Crystal  Symmetry  Case  Functional  Remark  low-frequency dielectric constant  experiment
ordered Si0.5Ge2.5N4  I-4  -  GGA-PBEsol  -  12  -
LiCuIBr  P3m1  -  GGA-PBEsol  -  6  -
ordered Mg0.5Cd0.5Se  R3m  -1% biaxial strain in the (10-10) plane  r²SCAN  -  8  -
cubic perovskite BaZrO3  -  started as R3m  r²SCAN  -  54  static permittivity 40 (perovskite, ceramic)
K2S  Fm-3m  -  GGA-PBE  -  6  -
YSc2InN4  I4/mmm  -  GGA-PBE  doubtful  162  -
NaCl-type SrSe  -  -  GGA-PBE  -  12  static permittivity 8.5
ordered Si0.5Ge0.5O2  Cmmm  -0.75% biaxial strain in the (001) plane  GGA-PBEsol  -  12  -
rock-salt NaBr  Fm-3m  +2.4% biaxial strain in the (001) plane, other dimensions held  PBE+D3(BJ)  -  7  unstrained NaBr (Fm-3m): static permittivity 5.99 (at 2 MHz)
BaHI  P4/nmm  +3.38% shear strain between [100] and [001]  DFT-LDA  -  9  -
LiF  -  -  GGA-PBE  -  11  static permittivity 9.01
MgSiO3  R3c  -  GGA-PBE  -  14  MgSiO3 (enstatite, Pbca): static permittivity 8.23 (natural mineral)
zinc-blende GaN  -  -  DFT-LDA  -  10  static permittivity 9.3 (zincblende)
KLaZr2O6  Pmm2  -  GGA-PBE  -  67  -
cubic LiI  -  at 4 GPa  GGA-PBEsol  -  10  LiI (Fm-3m) at ambient pressure: static permittivity 16.85
AlSb  F-43m  +2.4% biaxial strain in the (111) plane  GGA-PBEsol  doubtful  14  unstrained AlSb (zincblende, F-43m): static permittivity 11